Calculated properties

DFT (PBE) run on monoclinic HfSiO4 (Pc, No. 7) finished: calculated density = 7.532 g/cc, average nearest-neighbor distance ⟨dNN⟩ = 1.779 Å, lattice constant a = 4.701 Å, cell length b = 4.875 Å, c lattice constant = 5.240 Å, cell angle beta (conventional cell) = 96.59 degrees [experiment: HfSiO4 (zircon type (hafnon), I41/amd): density 6.97 g/cm³ (synthetic)]
DFT (PBEsol) run on monoclinic TaNbCN (Pm, No. 6) finished: density of states within about 0.2 eV of the Fermi energy = 0.532 states/eV per atom
PET-OMat-S (machine-learned potential) run on orthorhombic Ru3Ir (Pmm2, No. 25) finished: ΔEf = -0.04 eV/atom
GFN1-xTB (tight binding) run on GeSi8C (Imm2), +3.38% shear strain between [010] and [100] finished: strain energy Es = 2.547 meV atom⁻¹, τ = 1.230 GPa
PBE0 run on cubic K3Bi (Fm-3m), +2% uniaxial strain along [110], other dimensions held finished: calculated Eg (direct) = 1.291 eV
DFT-LDA run on cubic CuIn2O4 (Fd-3m, No. 227) finished: density of states within about 0.4 eV of the Fermi energy = 0.457 states/eV per atom, near-EF spin polarization = -91.36 %, maximum spin magnetic moment on a single atom = 0.592 Bohr magnetons
BLYP run on Bi2Te3, free-standing 2D crystal finished: lowest zone-centre optic mode frequency (negative when imaginary) = 32.44 cm-1
DFT (PBE) run on orthorhombic Pb2OFCl (Cmme, No. 67), +2.4% biaxial (001) strain at constant perpendicular cell length finished: strain energy Es = 4.993 meV atom⁻¹, average in-plane stress (tensile positive) = 1.548 GPa
PET-OMat-S (machine-learned potential) run on hexagonal Ba3SrNb2O9 (P63/mmc, No. 194), +0.75% [1-100] uniaxial strain finished: V/N = 17.3 Å³ per atom [experiment: unstrained Ba3SrNb2O9 (P63/mmc): volume 16.33 Å³/atom (diffraction)]
DFT (PBE) run on monoclinic Ti4NbN5 (C2/m, No. 12), +1% [100] uniaxial strain finished: V/N = 9.9 Å³ per atom
DFT-LDA run on orthorhombic BaSrHf2O6 (Amm2, No. 38), under biaxial strain of -1% in the (001) plane finished: V/N = 13.5 Å³ per atom
DFT (PBE) run on cubic CaB6 (Pm-3m, No. 221), -2.25% [001] uniaxial strain finished: strain energy Es = 7.392 meV atom⁻¹, uniaxial tensile stress (negative in compression) = -10.25 GPa
DFT (PBE) run on NiMo (P4/mmm) finished: calculated density = 9.738 g/cc, average nearest-neighbor distance ⟨dNN⟩ = 2.634 Å, lattice constant a = 2.634 Å, c lattice constant = 3.800 Å, average of the 8 shortest interatomic distances from the Ni site = 2.648 Å
DFT (PBE) run on Cs2Ge2Cl3I3 (P-4m2) finished: calculated density = 3.958 g/cc, average nearest-neighbor distance ⟨dNN⟩ = 3.034 Å, lattice constant a = 5.755 Å, c lattice constant = 11.38 Å, average of the 6 shortest interatomic distances from the Ge site = 2.868 Å
r2SCAN+D3(BJ) run on Au, +1.6% [001] uniaxial strain finished: V/N = 17.5 Å³ per atom [experiment: unstrained Au (Fm-3m): volume 16.88 Å³/atom (293 K, diffraction)]
r2SCAN+D3(BJ)-ATM run on hexagonal WMoTe4 (P-6m2, No. 187) finished: bulk elastic modulus = 38 GPa
PET-OMat-S (machine-learned potential) run on trigonal AgNaClBr (P3m1, No. 156) finished: ΔEf = -1.12 eV/atom
WC run on wurtzite GaP (P63mc, No. 186), under biaxial strain of -0.75% in the (0001) plane finished: calculated Eg (direct) = 1.381 eV [experiment: GaP (P63mc): band gap 2.19 eV (nanostructure, film, 10 K, photoluminescence excitation)]
DFT (PBE) run on Cs2AuBiBr6 (P4/mmm) finished: calculated energy gap = 0.00 eV
rev-vdW-DF2 run on In4C2Sn (R3m), +4.5% biaxial strain in the (0001) plane, other dimensions held finished: calculated energy gap = 0.00 eV
DFT (PBE) run on orthorhombic FeSn2 (Fmmm, No. 69), +2% [001] uniaxial strain finished: density of states within about 0.4 eV of the Fermi energy = 0.589 states/eV per atom, maximum spin magnetic moment on a single atom = 1.907 Bohr magnetons, strain energy Es = 3.828 meV atom⁻¹, uniaxial tensile stress (negative in compression) = 3.058 GPa [experiment: unstrained FeSn2 (C16 (CuAl2 type), I4/mcm): ordered moment 1.64 μB (for Fe, 5 K)]
rev-vdW-DF2 run on HfPdTe4 (P-3m1) finished: lattice constant a = 3.993 Å, c lattice constant = 12.00 Å, calculated density = 7.967 g/cc, average nearest-neighbor distance ⟨dNN⟩ = 2.793 Å
r2SCAN meta-GGA run on orthorhombic TaWSi4 (Cmmm, No. 65), uniaxial ε_[001] = -2.25%, ε⊥ = 0 finished: calculated energy gap = 0.00 eV
GFN1-xTB (tight binding) run on hexagonal Mo2SSe3 (P-6m2, No. 187), under biaxial strain of -1% in the (0001) plane (remark: doubtful: it relaxed to a cell whose proportions differ from the given one's by over 8%) finished: V/N = 19.3 Å³ per atom
DFT-LDA run on monoclinic Zn4SSe3 (Cm, No. 8) finished: V/N = 20.7 Å³ per atom
HSE06 hybrid DFT run on CuBr, free-standing 2D crystal, fixed CuI cell finished: ionization potential = 6.38 eV
DFT (PBEsol) run on tetragonal NbO2 (I41/amd, No. 141), under biaxial strain of -1% in the (110) plane finished: V/N = 11.5 Å³ per atom [experiment: unstrained NbO2 (I41/a): volume 11.72 Å³/atom (diffraction)]
PET-OMat-S (machine-learned potential) run on Hf3Nb2N5 (R-3m) finished: elastic stiffness coefficient c44 = 171.4 GPa, Voigt-Reuss-Hill Poisson ratio ν_VRH = 0.299, polycrystalline longitudinal sound velocity = 6.071 km/s, speed of sound (shear waves, polycrystal) = 3.252 km/s, elastic-constant Debye temperature TD = 480.2 K
HSE06 hybrid DFT run on LiCrPBr (P3m1), +4.5% biaxial strain in the (0001) plane, other dimensions held finished: net magnetization = 0.75 μB/atom
GW (G0W0@PBE) run on cubic PbTiO3 (Pm-3m, No. 221) finished: calculated energy gap = 3.04 eV
DFT (PBEsol) run on rhombohedral Co3NiSi4 (R3, No. 146), under biaxial strain of -1% in the (11-20) plane finished: c lattice constant = 7.573 Å, calculated density = 6.854 g/cc, average nearest-neighbor distance ⟨dNN⟩ = 2.299 Å, shortest Co–X distance (X in the first shell) = 2.279 Å, longest Co–neighbour distance in the first coordination sphere = 2.754 Å, lattice strain perpendicular to the (11-20) planes = 0.805 %
DFT (PBEsol) run on hexagonal NaLiBa2P2 (P-62m, No. 189) (remark: doubtful: it includes the strain energy of another functional's geometry) finished: ΔEf = -0.84 eV/atom